Calculated properties

monoclinic Au-Zn-Al compound Au₁₂Zn₅Al₂ in C2/m, no. 12 by r2SCAN -> atomic volume 17 Å^3/atom
tetragonal cobalt aluminum germanide (CoAlGe) in P4/nmm, no. 129 by r2SCAN -> atomic volume 14 Å^3/atom
tetragonal Ba-Ca-Pt-Ga compound Ba₂CaPt₄Ga₃ in P-4m2, no. 115 by r2SCAN -> atomic volume 22 Å^3/atom
monoclinic potassium yttrium uranium telluride (K₂Y₂UTe₆) in C2/m, no. 12 by r2SCAN+rVV10 -> atomic volume 38 Å^3/atom
KSn(C2O4)F in P21/c by r2SCAN+rVV10 -> atomic volume 14 Å^3/atom; vs measured: volume = 15.36 Å³/atom (273 K, diffraction)
tetragonal Pd-In-Bi compound Pd₅In₂Bi in I4/mmm, no. 139 by r2SCAN -> atomic volume 18 Å^3/atom
hexagonal yttrium vanadium boride (YV₂B₆) in P6/mmm, no. 191 by r2SCAN -> atomic volume 9 Å^3/atom
LaMnAl11O19 in P63mc by r2SCAN+U -> atomic volume 9 Å^3/atom
monoclinic sodium zinc tin phosphide (Na₂Zn₃SnP₄) in Cm, no. 8 by r2SCAN -> atomic volume 21 Å^3/atom
tetragonal Ce₂ONTe in I-4m2, no. 119 by r2SCAN -> atomic volume 21 Å^3/atom
hexagonal rubidium nickel iodide (RbNiI₃) in P6₃/mmc, no. 194 by r2SCAN+U+rVV10 -> atomic volume 36 Å^3/atom
monoclinic Zr-Ga-Al compound Zr₂Ga₂Al in C2/m, no. 12 by r2SCAN -> atomic volume 18 Å^3/atom
rhombohedral radium uranium arsenide (RaUAs₂) in R-3m, no. 166 by r2SCAN+rVV10 -> atomic volume 32 Å^3/atom
orthorhombic Mg-In-Ga compound Mg₃In₂Ga in Cmmm, no. 65 by r2SCAN -> atomic volume 21 Å^3/atom
VNi6Rh2 in C2/m by r2SCAN -> atomic volume 12 Å^3/atom
triclinic C₁₂H₁₂O₃SeW in P-1, no. 2 by r2SCAN+rVV10 -> atomic volume 11 Å^3/atom
triclinic Pb₄O₂(SO₄)(OH)₂ in P-1, no. 2 by r2SCAN+rVV10 -> atomic volume 15 Å^3/atom
Pt2NbGa in P63/mmc by r2SCAN -> atomic volume 16 Å^3/atom
C11H20AuClN2 in C2/c by r2SCAN+rVV10 -> atomic volume 9 Å^3/atom
tetragonal Sr-Au-Zn compound Sr₂Au₃Zn₅ in P-4m2, no. 115 by r2SCAN -> atomic volume 21 Å^3/atom
hexagonal hafnium manganese germanide (HfMnGe) in P-62m, no. 189 by r2SCAN -> atomic volume 17 Å^3/atom
tetragonal Li₂CeNdO₂Te₂ in P4mm, no. 99 by r2SCAN -> atomic volume 21 Å^3/atom
triclinic rubidium thallium copper bromide (RbTlCuBr₄) in P-1, no. 2 by r2SCAN+rVV10 -> atomic volume 31 Å^3/atom
monoclinic SnNS in P2₁/c, no. 14 by r2SCAN+rVV10 -> atomic volume 25 Å^3/atom
tetragonal hafnium cobalt silicide (Hf₄Co₄Si₇) in I4/mmm, no. 139 by r2SCAN -> atomic volume 14 Å^3/atom
triclinic MnPO₃F·2H₂O in P-1, no. 2 by r2SCAN+U+rVV10 -> atomic volume 9 Å^3/atom
tetragonal Tm-Co-In compound TmCoIn₅ in P4/mmm, no. 123 by r2SCAN -> atomic volume 22 Å^3/atom
Ba4Ca3Mg in P4/mmm by r2SCAN -> atomic volume 52 Å^3/atom
VMoP2 in Imm2 by r2SCAN -> atomic volume 14 Å^3/atom
BaZnAlSi2 in I-4m2 by r2SCAN -> atomic volume 21 Å^3/atom
orthorhombic sodium vanadium arsenide (Na₂VAs₂) in Ibam, no. 72 by r2SCAN -> atomic volume 24 Å^3/atom
orthorhombic lanthanum rhodium silicide (LaRhSi₂) in Cmcm, no. 63 by r2SCAN -> atomic volume 19 Å^3/atom